HSE06 gives LaS2 [Pnma] a theoretical largest spacing between adjacent energy levels near the Fermi level of 1.287 eV and a theoretical HOMO-LUMO energy gap ΔEHL of 1.287 eV.
DD-RSH-CAM gives In substituting for Ge in K2CdGeO4 [I-4] (1 in 4) a theoretical largest spacing between adjacent energy levels near the Fermi level of 2.831 eV, a theoretical HOMO-LUMO energy gap ΔEHL of 2.206 eV, a net μ_spin per cell of 1 μB and a max. atomic spin moment ms of 0.278 μB.
HSE06 gives a Te_Se center (4-fold site) in sodium tetraselenide [I-42d] (1/32 substitution) a theoretical largest spacing between adjacent energy levels near the Fermi level of 2.051 eV and a theoretical HOMO-LUMO energy gap ΔEHL of 2.051 eV.
DD-RSH-CAM predicts that zinc selenide [Cm] has a theoretical largest spacing between adjacent energy levels near the Fermi level of 2.884 eV and a theoretical HOMO-LUMO energy gap ΔEHL of 2.884 eV. As measured, ZnSe (phase not stated) has a band gap of 2.82 eV (direct (Γ), extrapolated to 0 K).
r2SCAN gives a Se_S center (site 5 of 8) in CdHg2Zn5S8 [P3m1] (1/24 substitution) a theoretical largest spacing between adjacent energy levels near the Fermi level of 0.843 eV and a theoretical HOMO-LUMO energy gap ΔEHL of 0.843 eV.
HSE06 gives a Sb_Ga^{×} center (next to 2 P and 2 Sb) in InGaPSb [Pmm2] (32-atom simulation cell) a theoretical largest spacing between adjacent energy levels near the Fermi level of 0.611 eV and a theoretical HOMO-LUMO energy gap ΔEHL of 0.611 eV.
PBEsol gives a Sb_Se center in K2PbSSe [P-1] (1/6 substitution) (remark: doubtful: it relaxed to a cell whose proportions differ from the given one's by over 8%) a theoretical largest spacing between adjacent energy levels near the Fermi level of 0.900 eV and a theoretical HOMO-LUMO energy gap ΔEHL of 0.000 eV.
DD-RSH-CAM+SOC gives InGaO3 II a theoretical largest spacing between adjacent energy levels near the Fermi level of 4.676 eV and a theoretical HOMO-LUMO energy gap ΔEHL of 4.676 eV. As measured, InGaO3 (β-Ga2O3 type, C2/m) has a band gap of 3.3 eV (approximate).
r2SCAN+SOC predicts that zirconia [P4_2/nmc] has a theoretical largest spacing between adjacent energy levels near the Fermi level of 4.615 eV and a theoretical HOMO-LUMO energy gap ΔEHL of 4.615 eV. When ZrO2 (P42/nmc) is measured, the band gap is 5.8 eV (tetragonal).
HSE06 predicts that Si substituting for P (site 4 of 4) in InGa6P7 [P1] (1 in 21) has a theoretical largest spacing between adjacent energy levels near the Fermi level of 2.046 eV and a theoretical HOMO-LUMO energy gap ΔEHL of 0.000 eV.
r2SCAN50 gives a V_La^{×} center in CaLa2O4 [Fd-3m] (28-atom simulation cell) (remark: doubtful) a theoretical largest spacing between adjacent energy levels near the Fermi level of 3.042 eV.
SCAN gives Se substituting for Si in Mg2Si [Fm-3m] (1 in 16) a theoretical largest spacing between adjacent energy levels near the Fermi level of 0.272 eV and a theoretical HOMO-LUMO energy gap ΔEHL of 0.000 eV. Measurements on undoped Mg2Si (Fm-3m) find a band gap of 0.78 eV (optical indirect gap).
HSE06 gives a B substitutional on Zn (site 2 of 2) in Zn4BeS5 [I-4m2] (substitution level 1/20) a theoretical largest spacing between adjacent energy levels near the Fermi level of 3.648 eV and a theoretical HOMO-LUMO energy gap ΔEHL of 0.000 eV.
HSE06 gives a Sn_Mo center in MgMoN2 [P6_3/mmc] (1/8 substitution) a theoretical largest spacing between adjacent energy levels near the Fermi level of 0.435 eV and a theoretical HOMO-LUMO energy gap ΔEHL of 0.000 eV.
PBEsol predicts that a P_As center in half-Heusler TiIrAs (1/16 substitution) has a theoretical largest spacing between adjacent energy levels near the Fermi level of 0.883 eV and a theoretical HOMO-LUMO energy gap ΔEHL of 0.883 eV.
HSE06 gives Y2VO5 [C2/c] a theoretical largest spacing between adjacent energy levels near the Fermi level of 2.777 eV, a theoretical HOMO-LUMO energy gap ΔEHL of 2.777 eV and a max. atomic spin moment ms of 0.769 μB.
DD-r2SCANH gives a Pb_Zn center in kesterite copper zinc germanium sulfide [I-4] (1/5 substitution) a theoretical largest spacing between adjacent energy levels near the Fermi level of 1.787 eV and a theoretical HOMO-LUMO energy gap ΔEHL of 1.787 eV. In experiments on undoped Cu2ZnGeS4 (I-4), the band gap is 2.07 eV (300 K, optical transmission).
HSE06 predicts that a Ni_V center in wakefieldite (yttrium orthovanadate) (1/8 substitution) (remark: doubtful: the run may have ended in a false, metastable or unconverged electronic or spin state) has a theoretical largest spacing between adjacent energy levels near the Fermi level of 1.900 eV, a theoretical HOMO-LUMO energy gap ΔEHL of 1.900 eV, a net μ_spin per cell of 1 μB and a max. atomic spin moment ms of 0.652 μB. Experiment gives undoped YVO4 (zircon, I41/amd) a band gap of 3.8 eV (single crystal, optical absorption and reflectance).
PBEsol gives a Hg_Cd center in Cd2Zn2SSe3 [Amm2] (1/8 substitution) a theoretical largest spacing between adjacent energy levels near the Fermi level of 0.659 eV and a theoretical HOMO-LUMO energy gap ΔEHL of 0.659 eV.
r2SCAN predicts that a Mg_Sc center (site 1 of 3) in Sc6GaN7 [I4/mmm] (dopant: Mg, 3.33%) has a theoretical largest spacing between adjacent energy levels near the Fermi level of 0.463 eV and a theoretical HOMO-LUMO energy gap ΔEHL of 0.000 eV.
HSE06 predicts that a Sb_Se^{×} center (site 1 of 4) in a sheet of InSb5Se4Te5 (30-atom simulation cell) has a theoretical largest spacing between adjacent energy levels near the Fermi level of 0.889 eV and a theoretical HOMO-LUMO energy gap ΔEHL of 0.000 eV.
PBEsol gives MgHg4Zn3S8 [P3m1] a theoretical largest spacing between adjacent energy levels near the Fermi level of 0.443 eV and a theoretical HOMO-LUMO energy gap ΔEHL of 0.443 eV.
evGW@r2SCAN predicts that a Ga_Al^{×} center (site 2 of 2) in InGaAl2Sb4 [Amm2] (32-atom simulation cell) has a theoretical largest spacing between adjacent energy levels near the Fermi level of 1.192 eV and a theoretical HOMO-LUMO energy gap ΔEHL of 1.192 eV.
PBE0-1/3 gives a Bi_C center in AgNCO [P2_1/m] (1/8 substitution) (remark: doubtful) a theoretical largest spacing between adjacent energy levels near the Fermi level of 3.501 eV.
HSE06 gives Cu substituting for Hg (site 2 of 3) in Hg3Zn3Se2Te4 [Pmm2] (1 in 6) a theoretical largest spacing between adjacent energy levels near the Fermi level of 0.717 eV and a theoretical HOMO-LUMO energy gap ΔEHL of 0.000 eV.
HSE06 predicts that a Bi_Sr center in strontium metatantalate [Pnma] (1/4 substitution) has a theoretical largest spacing between adjacent energy levels near the Fermi level of 4.358 eV and a theoretical HOMO-LUMO energy gap ΔEHL of 0.000 eV. Measurements on undoped SrTa2O6 (Pnma) find a band gap of 4.4 eV (powder, diffuse-reflection absorption spectroscopy).
PBE0 gives YSc6InN8 [C2/m] a theoretical largest spacing between adjacent energy levels near the Fermi level of 2.099 eV and a theoretical HOMO-LUMO energy gap ΔEHL of 2.099 eV.
TM gives NaC2O2 [P2_1/c] a theoretical largest spacing between adjacent energy levels near the Fermi level of 2.691 eV and a theoretical HOMO-LUMO energy gap ΔEHL of 2.691 eV.
HSE06 gives CdI2-type hafnium disulfide a theoretical largest spacing between adjacent energy levels near the Fermi level of 1.854 eV and a theoretical HOMO-LUMO energy gap ΔEHL of 1.854 eV. In experiments on it, the band gap is 1.9 eV.
r2SCAN predicts that a F_O center (site 3 of 6) in BaV3O8 [P2_1/m] (1/32 substitution) has a theoretical largest spacing between adjacent energy levels near the Fermi level of 1.562 eV and a theoretical HOMO-LUMO energy gap ΔEHL of 0.547 eV.
HSEsol gives an Al_Sn center in SnGeSe2 [Pmn2_1] (dopant: Al, 25%) a theoretical largest spacing between adjacent energy levels near the Fermi level of 0.554 eV, a theoretical HOMO-LUMO energy gap ΔEHL of 0.554 eV, a net μ_spin per cell of 1 μB and a max. atomic spin moment ms of 0.173 μB.
HSE06 predicts that a P_N^{×} center (site 4 of 5) in InAl5N5P [Cm] (36-atom simulation cell) has a theoretical largest spacing between adjacent energy levels near the Fermi level of 0.785 eV and a theoretical HOMO-LUMO energy gap ΔEHL of 0.785 eV.